hexagonal Al₂SeS (space group P6̄m2) | PET-OMat-S+D3(BJ) (machine-learned potential) | bulk modulus B_0: 32 GPa
tetragonal strontium titanium oxide (space group I4/mcm) | GGA-PBE | volume: 12.2 A^3/atom [measured: volume = 11.84 Å³/atom (diffraction)]
trigonal GeSSe (space group P3̄m1) | PBE+D3(BJ) | bulk modulus B_0: 40 GPa
monoclinic Na₂In₂GeS₆ (space group Cc), +1.6% [001] uniaxial strain | GGA-PBEsol | strain energy E_s: 0.599 meV per atom | uniaxial stress (tension positive): 0.574 GPa
CoInCu (space group P3m1) | MACE-MPA-0 (machine-learned potential) | G_H: 21.97 GPa | aggregate Young's modulus Y (VRH): 61.31 GPa | elastic tensor component C11: 119.5 GPa | elastic tensor component C12: 86.91 GPa | elastic tensor component C13: 75.19 GPa | elastic tensor component C33: 175.4 GPa
tetragonal BaSrZr₂O₆ (space group P4/mmm), (001) in-plane biaxial strain of +3.6% | BLYP | calculated band-gap energy: 3.08 eV
hexagonal La₃Ag (space group P6₃/mmc), pressurized to 3 GPa | GGA-PBEsol | relative volume change: -5.957 %
rhombohedral Li₂TaNbO₆ (space group R3), -2% [0001] uniaxial strain | optB88-vdW | volume: 10.7 A^3/atom